Simulation summary

We ran GFN1-xTB (tight binding) on Ag5FCl4 (I4/mmm, No. 139) and found that its volume per atom is 21.9 Å^3/atom.
When C3HClS3 (P21/c, No. 14) is calculated with r2SCAN+D3(BJ), the me* is 2.63 m_0.
When Ga2CdSiAs4 (I-42m, No. 121) is calculated with DFT-HSE06, the heat of formation is -0.33 eV/atom.
We ran DFT-r2SCAN on Sn2La2O5Se2 (I4/mmm, No. 139) and found that its direction-averaged hole mass mh (harmonic mean) is 0.394 m_0 and its median optical transition energy is 5.875 eV.
When AuAsS4 (C2/c, No. 15) is calculated with DFT (LDA) (remark: doubtful: it includes the strain energy of another functional's geometry), the heat of formation is 0.08 eV/atom.
When Ti8SiC3 (R-3m, No. 166) is calculated with DFT-r2SCAN, the volume per atom is 14.8 Å^3/atom.
We ran BEEF-vdW on ordered Hg0.75Cd0.25Se0.5Te0.5 (R3m, No. 160) and found that its heat of formation is -0.17 eV/atom.
We ran v2-sregTM on ordered Ir2Si0.5Ge0.5 (Pmn21, No. 31) and found that its DOS near EF (about ±0.4 eV) is 0.509 states/eV per atom.
When Mn2PdNi6 (C2/m) is calculated with MS1, the DOS near EF (about ±0.2 eV) is 0.637 states/eV per atom, the spin polarization ratio near the Fermi energy is -55.57 % and the highest spin magnetic moment among all atomic sites is 3.722 μ_B.
When Zn2Cr4CAs (P-3m1, No. 164) is calculated with DFT-PBEsol, the DOS near EF (about ±0.2 eV) is 0.998 states/eV per atom, the spin polarization ratio near the Fermi energy is 2.91 %, the Voigt–Reuss–Hill shear modulus is 93.24 GPa, the Young's modulus E in the Hill approximation is 237.4 GPa, the C11 is 284.8 GPa and the C12 is 93.51 GPa.
We ran DFT-PBEsol on B2PAs (P3m1, No. 156) (-1.2% biaxial strain in the (0001) plane) and found that its strain energy Es is 5.040 meV per atom and its mean in-plane normal stress in the tension-positive convention is -5.392 GPa.
We ran DFT-r2SCAN on Ir2Si (P-62m) and found that its DOS near EF (about ±0.2 eV) is 0.863 states/eV per atom.
When Sc2Se (P-3m1, No. 164) is calculated with DFT-HSE06, the calculated band gap is 0.00 eV.
When Al4Ga2InN7 (R3m, No. 160) is calculated with PET-MAD-S 1.6 (machine-learned potential), the lowest zone-centre optic mode frequency (negative when imaginary) is 64.07 cm^-1.
We ran DFT-PBEsol on Mo5RuGe2 (P-4m2) and found that its volume per atom is 14.6 Å^3/atom.
We ran DFT-r2SCAN on AlMoNb2 (P4/mmm, No. 123) and found that its DOS near EF (about ±0.4 eV) is 0.664 states/eV per atom and its configurational energy (Fm-3m ordering taken as zero) is -68.19 meV per atom.
We ran DFT-PBEsol on MnCo3Fe4B4 (Amm2, No. 38) and found that its volume per atom is 8.5 Å^3/atom.
When ZnYb (Pm-3m) is measured, the volume is 23.90 Å³/atom (diffraction). We ran MS0 on B2 ZnYb (Pm-3m, No. 221) and found that its volume per atom is 22.0 Å^3/atom.
When ReLaNa2N4 (I-4, No. 82) is calculated with PET-OMat-S (machine-learned potential), the heat of formation is -0.66 eV/atom.
When MoNb2O8 (Cmm2, No. 35) (-2.4% uniaxial strain along [010]) is calculated with DFT-r2SCAN, the volume per atom is 13.9 Å^3/atom.
When ScAgSiSe4 (I-4, No. 82) is calculated with DFT-r2SCAN, the calculated band gap is 1.74 eV.
When RbAu2PSe4 (I222) (+1.5% biaxial strain in the (001) plane) is calculated with PET-MAD-S 1.6 (machine-learned potential), the strain energy Es is 2.006 meV per atom and the mean in-plane normal stress in the tension-positive convention is 0.725 GPa.
We ran DFT-PBEsol on KRbNaHoF6 (P42/mmc) and found that its magnetic moment is 0.40 μB/atom.
When RuFeSr3O8 (R3m, No. 160) is calculated with DFT-r2SCAN (remark: doubtful), the DOS near EF (about ±0.4 eV) is 0.330 states/eV per atom, the spin polarization ratio near the Fermi energy is 99.03 % and the highest spin magnetic moment among all atomic sites is 3.002 μ_B.